DFT results

EV93 gives a thin film exposing the (11-20) face of LaAuCu<sub>2</sub> (about 9 Å thick, orientation given in the ordered crystal's axes, with zinc in place of the outermost gold) an E<sub>vac</sub> − E<sub>F</sub> of 3.17 eV. DFT-PBEsol predicts that the (110) surface of ZrPd<sub>5</sub>Zn<sub>4</sub> in P4/mmm (t<sub>film</sub> = 8.5 Å) has an E<sub>vac</sub> − E<sub>F</sub> of 4.50 eV. MGGAC gives the (100) surface of Sc<sub>3</sub>SnO in P4/mbm (t<sub>film</sub> = 6.2 Å) an E<sub>vac</sub> − E<sub>F</sub> of 2.71 eV. DFT-PBEsol predicts that a thin film exposing the (010) face of BaSi<sub>2</sub> (barium disilicide) (thickness of about 8 Å, with substitution of the outermost Ba by Ca) has an E<sub>vac</sub> − E<sub>F</sub> of 3.69 eV. DFT-PBEsol predicts that the (10-10) surface of CoMoAs<sub>2</sub> in P6<sub>3</sub>/mmc (t<sub>film</sub> = 5.9 Å) has an E<sub>vac</sub> − E<sub>F</sub> of 4.79 eV. BLYP gives the (100) surface of HfZrBi in Pnma (t<sub>film</sub> = 11.2 Å) an E<sub>vac</sub> − E<sub>F</sub> of 2.33 eV. DFT (LDA) gives a thin film exposing the (100) face of YbCuSb<sub>2</sub> (thickness of about 13 Å, with substitution of the outermost Yb by Lu) an E<sub>vac</sub> − E<sub>F</sub> of 4.39 eV. DFT (LDA) gives the (100) surface of Ti<sub>4</sub>Nb<sub>4</sub>Ir in I4/mmm (t<sub>film</sub> = 9.6 Å) an E<sub>vac</sub> − E<sub>F</sub> of 3.00 eV. r2SCAN+D3(BJ) gives a sheet of NbWS3Se in Pm (2 layers) (remark: doubtful) an E<sub>vac</sub> − E<sub>F</sub> of 5.77 eV. hybrid DFT (HSE06) predicts that the (001) surface of TiPd<sub>2</sub> in I4/mmm (t<sub>film</sub> = 12.9 Å) has an E<sub>vac</sub> − E<sub>F</sub> of 4.55 eV. HISS predicts that the (10-10) surface of Pt<sub>5</sub>Ni in P-62m (t<sub>film</sub> = 16.3 Å) (remark: doubtful: the run may have ended in a false, metastable or unconverged electronic or spin state) has an E<sub>vac</sub> − E<sub>F</sub> of 5.08 eV. GAM predicts that the (110) surface of Au<sub>2</sub>Al in Cmc2<sub>1</sub> (t<sub>film</sub> = 9.6 Å) has an E<sub>vac</sub> − E<sub>F</sub> of 4.41 eV. DFT-PBEsol gives the (010) surface of Fr<sub>2</sub>N<sub>2</sub>Br in C2/m (t<sub>film</sub> = 5.0 Å) an E<sub>vac</sub> − E<sub>F</sub> of 1.75 eV. DFT (r2SCAN) gives the (001) surface of Tm in Fm-3m (7.5 Å film) (remark: doubtful) an E<sub>vac</sub> − E<sub>F</sub> of 2.50 eV. As measured, Tm (P63/mmc) has a work function of 3.1 eV (polycrystal, experimental value quoted from Rare Earth Metals and Alloys). BEEF-vdW predicts that the (010) surface of Sc<sub>6</sub>Ge<sub>2</sub>PTe<sub>3</sub> in C2/m (t<sub>film</sub> = 17.7 Å) has an E<sub>vac</sub> − E<sub>F</sub> of 4.19 eV. DFT (r2SCAN) gives the (101) surface of Mg<sub>2</sub>Y<sub>3</sub>Sc in P4/mmm (t<sub>film</sub> = 3.5 Å) an E<sub>vac</sub> − E<sub>F</sub> of 3.13 eV. hybrid DFT (HSE06) predicts that the (010) surface of AuTe2Cl in Cm, No. 8 (thickness t = 6.0 Å) (remark: doubtful) has an E<sub>vac</sub> − E<sub>F</sub> of 5.62 eV. DFT (r2SCAN) predicts that a thin film exposing the (100) face of ScPd<sub>2</sub>Cu (approximately 10 Å in thickness, {110}-oriented with respect to the parent tetragonal axes) has an E<sub>vac</sub> − E<sub>F</sub> of 3.86 eV. hybrid DFT (HSE06) predicts that the (100) surface of SrLaNiO<sub>4</sub> in I4mm (t<sub>film</sub> = 5.7 Å) has an E<sub>vac</sub> − E<sub>F</sub> of 4.45 eV. DFT (r2SCAN) gives the (110) surface of IrPdSi<sub>2</sub> in Pmc2<sub>1</sub> (t<sub>film</sub> = 9.0 Å) an E<sub>vac</sub> − E<sub>F</sub> of 4.58 eV. DFT-PBEsol predicts that the (001) surface of Ba<sub>2</sub>InO<sub>4</sub> in I4/mmm (t<sub>film</sub> = 13.2 Å) has an E<sub>vac</sub> − E<sub>F</sub> of 4.14 eV. DFT (r2SCAN) predicts that the (001) surface of Hf<sub>2</sub>TiN<sub>2</sub> in C2/m (t<sub>film</sub> = 11.3 Å) has an E<sub>vac</sub> − E<sub>F</sub> of 3.12 eV. DFT (r2SCAN) gives the (100) surface of Ni<sub>5</sub>Sn in Cmmm (t<sub>film</sub> = 3.7 Å) (remark: doubtful) an E<sub>vac</sub> − E<sub>F</sub> of 4.67 eV. DFT (r2SCAN) predicts that the (110) surface of Ru<sub>2</sub>CoCuAl<sub>2</sub> in P4/mmm (t<sub>film</sub> = 6.1 Å) (remark: doubtful) has an E<sub>vac</sub> − E<sub>F</sub> of 4.86 eV. HISS predicts that the (101) surface of NiCu4 in I4/mmm (5.0 Å film) has an E<sub>vac</sub> − E<sub>F</sub> of 4.45 eV. hybrid DFT (HSE06) predicts that the (11-20) surface of BaMgAuAg in R3m (t<sub>film</sub> = 7.1 Å) has an E<sub>vac</sub> − E<sub>F</sub> of 3.02 eV. hybrid DFT (HSE06) predicts that the (10-10) surface of Sc<sub>2</sub>Co<sub>3</sub>Al in P6<sub>3</sub>/mmc (t<sub>film</sub> = 8.7 Å) (remark: doubtful) has an E<sub>vac</sub> − E<sub>F</sub> of 3.29 eV. hybrid DFT (HSE06) predicts that the (11-20) surface of ScAu<sub>2</sub>Zn<sub>2</sub>Ga in P-3m1 (t<sub>film</sub> = 4.5 Å) has an E<sub>vac</sub> − E<sub>F</sub> of 4.14 eV. r2SCAN+SOC predicts that the (11-20) surface of Ta2WN3 in P-6m2 (7.3 Å film) has an E<sub>vac</sub> − E<sub>F</sub> of 4.70 eV. DFT (r2SCAN) predicts that the (11-20) surface of In2CuAu3Sn3 in P3m1 (6.9 Å film) has an E<sub>vac</sub> − E<sub>F</sub> of 4.37 eV. SOGGA gives the (110) surface of CoB (cobalt monoboride) in I4<sub>1</sub>/amd (t<sub>film</sub> = 5.2 Å) an E<sub>vac</sub> − E<sub>F</sub> of 5.34 eV. DFT-PBEsol predicts that the (110) surface of Co<sub>4</sub>AgAl<sub>5</sub> in P4/mmm (t<sub>film</sub> = 6.0 Å) has an E<sub>vac</sub> − E<sub>F</sub> of 4.83 eV.